Computed values

Task: estimate the PBEsol result for HfZr (P-6m2) (under biaxial strain of +1% in the (0001) plane).
Answer: strain normal to the (0001) plane -0.771 %

Q: What does HSE06 give for Cu2InAlO4 (P-3m1) (-1.5% uniaxial strain along [0001])?
A: The computed band gap is 2.06 eV.

Task: estimate the optB88-vdW result for NbPBr (P-6m2) (remark: doubtful).
Answer: density of states within about 0.2 eV of the Fermi level 0.514 states/eV per atom

Q: What does PBEsol give for In2GaAlP4 (Cm) (-2% biaxial strain in the (001) plane) (remark: doubtful)?
A: The static dielectric constant is 12.6.

In experiments on SiC (cubic, F-43m), the smallest direct gap is 6.0 eV (300 K).
Q: What does LDA give for SiC (P63/mmc)?
A: The computed smallest direct gap is 0.898 eV.

Experimentally, Fe (Im-3m) has a shear modulus of 82 GPa (α bcc), a Young's modulus of 207 GPa (ingot iron) and a C11 of 242 GPa (bcc, extrapolated to 0 K).
Q: What does r2SCAN give for bcc Fe (Im-3m)?
A: The density of states within about 0.2 eV of the Fermi level is 0.749 states/eV per atom, the mean Fermi velocity is 4.411 10⁵ m/s, the spin polarisation near the Fermi level is -67.60 %, the shear modulus (Hill average) is 66.69 GPa, the Young's modulus (Hill average) is 178.0 GPa and the elastic constant C11 is 227.6 GPa.

Q: What does PBEsol give for HfMoN2 (P-6m2) (under biaxial strain of -1% in the (0001) plane) (remark: without LO-TO splitting)?
A: The highest zone-center phonon is 530 cm-1.

Q: What does CHGNet 0.3.0 (machine-learned potential) give for Ta5SbAs3 (Cm) (under biaxial strain of +2% in the (001) plane)?
A: The energy relative to the unstrained cell is 3.613 meV/atom and the mean in-plane stress, positive in tension is 1.465 GPa.

Q: What does SCAN give for SrTiO3 (Amm2) (remark: doubtful)?
A: The hole mass (harmonic mean over directions) is 1.156 m_e.

Task: estimate the PBEsol result for ScBN2 (P4/mmm) (under 6 GPa pressure).
Answer: density of states within about 0.2 eV of the Fermi level 0.148 states/eV per atom

Task: estimate the PW91 result for TaNb4N5 (P-6m2).
Answer: density of states within about 0.2 eV of the Fermi level 0.105 states/eV per atom

In the lab, SbNa3 (P63/mmc) shows a formation enthalpy of -200 kJ/mol (298 K, thermochemical tables).
Q: What does SCAN give for cubic SbNa3 (Fm-3m)?
A: The formation energy is -0.49 eV/atom.

Q: What does PBEsol give for KLaTi2O6 (I-42m) (under biaxial strain of -1.5% in the (001) plane)?
A: The energy relative to the unstrained cell is 5.745 meV/atom and the mean in-plane stress, positive in tension is -5.311 GPa.

Q: What does LDA give for Ta2VC3 (I4/mmm) (under biaxial strain of +0.75% in the (001) plane)?
A: The volume is 10.3 Å³/atom.

Q: What does MACE-MPA-0 (machine-learned potential) give for Li2TaPO6 (R3)?
A: The bulk modulus is 157 GPa.

Measurements on CdTe (F-43m) find a bulk modulus of 42.4 GPa.
Q: What does MACE-MPA-0 (machine-learned potential) give for wurtzite CdTe (P63mc) (started as Cmc21)?
A: The bulk modulus is 33 GPa.